1. ordered Ge0.5Si0.5O2 [#65], (001) biaxial strain, ε∥ = +3%, ε⊥ = 0: GW (G₀W₀@PBEsol) calculated band gap 4.78 eV
2. PtTiS2Se2 [#10]: B3LYP calculated band gap 1.14 eV
3. ZrSi5N8 [#82], +0.75% isotropic strain within the (001) plane: optB86b-vdW calculated band gap 3.44 eV
4. HfSnO4 [Cmmm]: GW (G₀W₀@LDA) calculated band gap 4.22 eV
5. NbRuSr2O6 [#127]: HSE06 hybrid DFT calculated band gap 0.00 eV
6. HfGeSi2O8 [Pmm2], on the lattice of HfGeTi2O8: r2SCAN meta-GGA calculated band gap 2.59 eV
7. ordered HgS0.5Te0.5 [#156]: vdW-DF calculated band gap 0.00 eV
8. galena (PbS) [Fm-3m], +2.4% uniaxial strain along [001], other dimensions held: GW (G₀W₀@PBEsol) calculated band gap 0.82 eV [experimental value: unstrained PbS (Fm-3m): band gap 0.41 eV (bulk)]
9. Ba6GeN2Te [#187]: HSE06 hybrid DFT calculated band gap 0.64 eV
10. Lu2O3 [P-3m1]: vdW-DF calculated band gap 3.74 eV [experimental value: Lu2O3 (Ia-3): band gap 5.79 eV (optical spectra)]
11. MoWSTe3 [#156], +1% isotropic strain within the (0001) plane: DFT-LDA (remark: doubtful: the gap is so narrow that the bands may be crossed or inverted) calculated band gap 0.06 eV
12. ZnCdSeTe [#6]: HSE06@PBE calculated band gap 0.92 eV